- rhombohedral YInSe2(0001) [R-3m, no. 166]: r2SCAN+rVV10 ionization energy 4.5 eV
- monoclinic AlGeO2N [Cc, no. 9]: HSE calculated minimum direct band gap 4.80 eV
- monoclinic BaLaScZrO6 [Pc, no. 7]: r²SCAN ε(0) 34
- monoclinic V2WO8 [P21/c, no. 14]: r2SCAN+U compression modulus 41 GPa
- monoclinic MgZnGe2As4 [C2, no. 5]: r2SCAN+rVV10 compression modulus 66 GPa
- cubic NaBi2NbO6 [Pa-3, no. 205]: r2SCAN+U density 6.62 g/cc, ΔE vs. competing phases 64 meV per atom
- tetragonal Cs2Tl8Al10HfGe9O40 [P-4, no. 81]: HSE E_f -2.2 eV per atom
- AlSi2As [R3m]: r²SCAN density 3.03 g/cc, ΔE vs. competing phases 98 meV per atom, cohesive energy per atom 4.16 eV per atom
- Sc2TcCo [Fm-3m]: r2SCAN+rVV10 density 6.33 g/cc, ΔE vs. competing phases 135 meV per atom, cohesive energy per atom 5.15 eV per atom, D(EF) 0.60 per eV per atom
- V6GaAs [F4132]: isotropic Eliashberg theory in r2SCAN Tc (iso. Eliashberg, r2SCAN) 20.3 K
- cubic Mn4CoPd3 [Im-3m, no. 229]: r²SCAN density 8.67 g/cc, ΔE vs. competing phases 97 meV per atom, cohesive energy per atom 4.10 eV per atom, D(EF) 0.28 per eV per atom
- rhombohedral BiPSe3 [R3c, no. 161]: r²SCAN magnetization M 0.0 μB/atom
- trigonal BeSi6C6 [P-3m1, no. 164]: HSE magnetization M 0.0 μB/atom
- rhombohedral Cr2Te2Se [R-3m, no. 166]: r2SCAN+rVV10 density 6.11 g/cc, ΔE vs. competing phases 52 meV per atom, cohesive energy per atom 3.55 eV per atom
- monoclinic Zr5TiN6 [C2/m, no. 12], treated as non-magnetic: r²SCAN volume per atom 12 A^3/atom
- hexagonal TaC [P63/mmc, no. 194]: r2SCAN+rVV10 minimum plasma frequency over all directions 3.72 eV, largest plasma energy ħω_p along any direction 3.86 eV, plasma frequency ωp along a 3.86 eV, plasma frequency along the b axis 3.86 eV, plasma frequency for light polarized along c 3.72 eV, square root of the Fermi-surface average of v_F² 5.02 10⁵ m/s
- In2P12N21 [C2/m]: r²SCAN magnetization M 0.0 μB/atom
- rhombohedral AlRhSe3 [R3m, no. 160]: r2SCAN+rVV10 E_f -0.7 eV per atom
- triclinic LuBiB15C11N15H26Te3 [P1, no. 1]: HSE06 with spin-orbit coupling overall uniaxial spin fraction at the conduction band minimum in HSE06 50 %, proportion of Rashba-type spin texture at the VB edge calculated with HSE06 0.00 %
- tetragonal LiAgPbSiS4(001) [I-4, no. 82]: r2SCAN+rVV10 γ_surf 0.5 J/m^2
- Ba2SrPd2 [R-3]: r²SCAN density 5.57 g/cc, cohesive energy per atom 3.33 eV per atom, D(EF) 0.48 per eV per atom
- rhombohedral Mo2N [R-3m, no. 166]: rev-vdW-DF2 volume per atom 12 A^3/atom [experimental value: Mo2N (I41/amd): volume 11.76 Å³/atom (diffraction)]
- tetragonal TaNb9O(001) [P4/mmm, no. 123]: r²SCAN γ_surf 1.3 J/m^2
- BiNiO4 [I41md]: r2SCAN+U density 7.82 g/cc, ΔE vs. competing phases 97 meV per atom
- trigonal Rb2Na2Sn2Sb2BrCl(10-14) [P-3m1, no. 164]: r2SCAN+rVV10 (remark: may be polar) γ_surf 0.4 J/m^2
- ScRhTe [F-43m]: r2SCAN+rVV10 magnetization M 0.0 μB/atom
- MgNb6O16 [P1]: GGA-PBEsol volume per atom 12 A^3/atom
- Sr2Hg3CdO6 [C2/m]: SCAN volume per atom 19 A^3/atom
- cubic Mg3Rh4Al [Im-3m, no. 229]: r²SCAN compression modulus 150 GPa
- orthorhombic MgAl3Si6(001) [Pmma, no. 51]: r²SCAN WF 4.1 eV
- Cd4BeSe5 [I-4]: r2SCAN+rVV10 magnetization M 0.0 μB/atom
- orthorhombic Cs2InSb2 [Cmcm, no. 63], temperature: 300: r2SCAN+rVV10 max. principal κL (300 K, BTE, r2SCAN) 0.40 W/(m K), isotope-pure κph at T = 300 K, averaged over directions (BTE, r2SCAN) 0.28 W/(m K), τ_4ph⁻¹/τ_tot⁻¹ for heat-carrying modes (r2SCAN-BTE, T = 300 K) 19.6 %, r2SCAN BTE mean free path Λ50 at 50% thermal conductivity accumulation at 300 K 9.8 nm, lattice thermal conductivity along the a axis at 300 K from the Boltzmann transport equation with r2SCAN 0.40 W/(m K), κph(300 K) parallel to b from the Peierls–Boltzmann equation at the r²SCAN level 0.15 W/(m K)